MACE-MPA-0 (machine-learned potential) predicts that TaNbO₄ [P2₁/c] has a lowest optical phonon frequency at Γ (imaginary shown as negative) of -84.78 cm-1.
PBEsol gives BaHg2As2 [I4/mmm] (+2.4% uniaxial strain along [110]) an electronic density of states near the Fermi level (within about 0.2 eV) of 0.392 states/eV per atom, an energy relative to the unstrained structure of 1.413 meV atom⁻¹ and a uniaxial stress (+ tensile, − compressive) of 0.816 GPa.
PBE predicts that TiBiFe2O6 [R3] (+3% biaxial strain in the (0001) plane) has a magnetization M of 0.00 μB per atom.
PET-OMat-S+D3(BJ) (machine-learned potential) gives MoSeTe [P6̄m2] (remark: without LO-TO splitting) a highest optical phonon frequency at Γ of 337 cm-1.
PBE predicts that double perovskite Sr₂MgWO₆ [I4/m] (biaxially strained by -3.6% in the (001) plane) has an atomic volume of 12.2 Å^3/atom.
PET-MAD-S 1.6 (machine-learned potential) gives Ge₅SiN₈ [F4̄3m] a heat of formation of -0.22 eV/atom.
PBE gives HfTi₂C₃ [C2/m] (+2% [100] uniaxial strain, lateral dimensions fixed) (remark: doubtful: the k-mesh, or the interpolation on it, may be too coarse) an electronic density of states near the Fermi level (within about 0.4 eV) of 0.166 states/eV per atom.
SCAN predicts that In₃Ga₂Al₃P₈ [Cm] ((001) plane strained biaxially by +1.5%, remaining dimensions unchanged) has a calculated minimum direct energy gap of 1.672 eV.
PBE gives Li₂SbTaO₆ [R3] (remark: doubtful) a harmonic average of the effective mass of holes over crystal directions of 3.930 mₑ.
r2SCAN gives Co3Pd [Imm2] (-3% uniaxial strain along [100]) an electronic density of states near the Fermi level (within about 0.2 eV) of 0.787 states/eV per atom, a mean Fermi velocity ⟨vF⟩ of 3.685 10⁵ m/s, a degree of spin polarisation around EF of -69.77 % and a largest atomic spin magnetic moment of 1.929 μB.
LDA predicts that BaSrSnTiO₆ [Pmm2] (remark: doubtful) has a harmonic average of the effective mass of holes over crystal directions of 1.070 mₑ.
LDA gives BaPbZr2O6 [Pm] a heat of formation of -3.26 eV/atom.
WC predicts that Ti3Co3GeSi2 [P-6] (remark: doubtful: it includes the strain energy of another functional's geometry) has a heat of formation of -0.79 eV/atom.
r2SCAN predicts that Y4P2Te3 [P-6m2] has an atomic volume of 30.9 Å^3/atom.
PET-MAD-S 1.6 (machine-learned potential) predicts that Ge₇C [P4̄3m] has a heat of formation of 0.29 eV/atom.
TPSS gives zinc-blende InN an atomic volume of 16.0 Å^3/atom. Experimentally, InN (P63mc) has a volume of 15.39 Å³/atom (diffraction).
r2SCAN predicts that In4P2AsSb [Pm] (+0.75% uniaxial strain along [001]) has a lattice parameter a of 7.502 Å, a b-axis length of 4.312 Å, a lattice parameter c of 7.569 Å, a density of 5.173 g/cc, an average nearest-neighbor distance of 2.609 Å and a shortest As nearest-neighbour distance of 2.617 Å.
SevenNet-0+D3(BJ) (machine-learned potential) predicts that Ga₄TeSeS₂ [P3m1] (remark: without LO-TO splitting) has a highest optical phonon frequency at Γ of 291 cm-1.
RPBE predicts that GaSb [I-4m2] (-0.75% uniaxial strain along [110]) has an electronic density of states near the Fermi level (within about 0.2 eV) of 0.425 states/eV per atom, a mean Fermi velocity ⟨vF⟩ of 11.27 10⁵ m/s, an energy relative to the unstrained structure of 0.366 meV atom⁻¹ and a uniaxial stress (+ tensile, − compressive) of -0.661 GPa.
SCAN predicts that Co4MgPb [P-6m2] (at 10 GPa) has a magnetization M of 1.06 μB per atom.
HSE06 predicts that WHf3Se5Te3 [P3m1] (on the lattice of WMo3Se5Te3) has a calculated VBM–CBM gap of 0.00 eV.
PBE predicts that PtAu [P6̄m2] has a density of 19.28 g/cc, an average nearest-neighbor distance of 2.829 Å, a lattice parameter a of 2.829 Å, a lattice parameter c of 4.872 Å and a minimum distance from Au to any other atom of 2.829 Å.
rev-vdW-DF2 predicts that BaPd₂P₂ [P4/mmm] has an atomic volume of 20.8 Å^3/atom.
LDA gives InGaSe₂ [I222] (remark: doubtful: it includes the strain energy of another functional's geometry) a heat of formation of -0.36 eV/atom.